First-principles data

Task: estimate the r²SCAN result for FeSn3 (Cmce).
Answer: magnetisation 0.29 T and spin polarisation at Fermi level -7 %

Q: What does r²SCAN+rVV10 give for RbPu3I8 (R-3m)?
A: The magnetisation is 0.36 T and the spin polarisation at Fermi level is 100 %.

Q: What does r²SCAN+U give for CePuI4 (Imma)?
A: The magnetisation is 0.36 T and the spin polarisation at Fermi level is 100 %.

Q: What does r²SCAN+rVV10 give for C11H8Cl2CuN2O (P-1)?
A: The magnetisation is 0.043 T.

Q: What does r²SCAN give for CoNiPt4 (P4/mmm)?
A: The magnetisation is 0.63 T and the spin polarisation at Fermi level is -56 %.

Task: estimate the r²SCAN result for Gd2PdSi3 (P6/mmm).
Answer: magnetisation 0.72 T and spin polarisation at Fermi level 1 %

Q: What does r²SCAN+rVV10 give for Y5Sb3 (P63/mcm)?
A: The magnetisation is 0.066 T and the spin polarisation at Fermi level is -14 %.

Task: estimate the r²SCAN+U result for Rb2UCl6 (P21/c).
Answer: magnetisation 0.075 T

Q: What does r²SCAN give for Ba4RhSb (C2/c)?
A: The magnetisation is 0.015 T and the spin polarisation at Fermi level is -14 %.

Experimentally, BiMnO3 (monoclinic distorted perovskite, C2/c) has a saturation moment per atom of 0.784 μB (magnetization).
Task: estimate the r²SCAN+U result for GdFeO3-type BiMnO3.
Answer: magnetisation 0.77 T

Task: estimate the r²SCAN+rVV10 result for CsPaSe2 (P21/m).
Answer: magnetisation 0.18 T and spin polarisation at Fermi level 98 %

Task: estimate the r²SCAN+U result for K2CaCu6O2(AsO4)4 (C2).
Answer: magnetisation 0.055 T

Q: What does r²SCAN give for NiRh4ZnAl2 (P4/mmm)?
A: The magnetisation is 0.25 T and the spin polarisation at Fermi level is -31 %.

Q: What does r²SCAN+rVV10 give for LiMn3Se2S4 (P-3m1)?
A: The magnetisation is 0.65 T and the spin polarisation at Fermi level is 95 %.

Q: What does r²SCAN give for Y5Sc4 (Fmmm)?
A: The magnetisation is 0.081 T and the spin polarisation at Fermi level is 34 %.

Q: What does r²SCAN give for Cu6VWSe8 (F-43m)?
A: The magnetisation is 0.033 T.

Q: What does r²SCAN+U+rVV10 give for TlPbCo2Br8 (R-3)?
A: The magnetisation is 0.20 T and the spin polarisation at Fermi level is -12 %.

Task: estimate the r²SCAN result for U5Ge4 (P63/mcm).
Answer: magnetisation 0.83 T and spin polarisation at Fermi level 76 %

Task: estimate the r²SCAN+rVV10 result for Na2CeSbTe4 (P2/m).
Answer: magnetisation 0.045 T

Q: What does r²SCAN+U give for Ag3PuCl6 (R-3)?
A: The magnetisation is 0.22 T.

Task: estimate the r²SCAN result for Ba8CaAu4 (C2/m).
Answer: magnetisation 0.013 T and spin polarisation at Fermi level 8 %

Q: What does r²SCAN+U give for NaNpO(PO4) (C2/c)?
A: The magnetisation is 0.30 T.

Q: What does r²SCAN give for PuGa (Immm)?
A: The magnetisation is 1.44 T and the spin polarisation at Fermi level is 70 %.

Q: What does r²SCAN+U give for Ba5Cr3O12F (P63)?
A: The magnetisation is 0.095 T.